## Ca1 Mg2 P2 (space group P-3m1), -3.6% axial strain along [0001] at fixed cross-section
PET-OMat-S (machine-learned potential) results
remark: without LO-TO splitting
maximum zone-center phonon frequency (no LO-TO splitting): 324 cm^-1

## Co1 Fe2 Mn1 (space group R-3m)
MEAM (force field) results
remark: without LO-TO splitting
maximum zone-center phonon frequency (no LO-TO splitting): 288 cm^-1

## H2 Hf1 Se1 (space group R-3m), under biaxial strain of -2% in the (0001) plane
HSE06+D3 results
remark: without LO-TO splitting
maximum zone-center phonon frequency (no LO-TO splitting): 1503 cm^-1

## Ag2 Al1 Ti1 (space group Fm-3m)
EAM (force field) results
remark: without LO-TO splitting
maximum zone-center phonon frequency (no LO-TO splitting): 208 cm^-1

## Pd3Bi (space group Pmmn)
DFT (r2SCAN) results
remark: without LO-TO splitting
maximum zone-center phonon frequency (no LO-TO splitting): 163 cm^-1

## Mg1 O2 Zn1 (space group R3m), under 5 GPa
DFT (PBEsol) results
remark: without LO-TO splitting
maximum zone-center phonon frequency (no LO-TO splitting): 569 cm^-1

## C6 N6 O3 (space group P6_3/m), under 4 GPa
HSE06+D3(BJ) results
remark: without LO-TO splitting
maximum zone-center phonon frequency (no LO-TO splitting): 2355 cm^-1

## ZnV2O6 (space group Amm2), +2% biaxial strain in the (001) plane, other dimensions held
DFT (r2SCAN) results
remark: without LO-TO splitting
maximum zone-center phonon frequency (no LO-TO splitting): 1080 cm^-1
observed: unstrained ZnV2O6 (C2/m): highest zone-centre phonon = 914 cm⁻¹ (powder, Raman)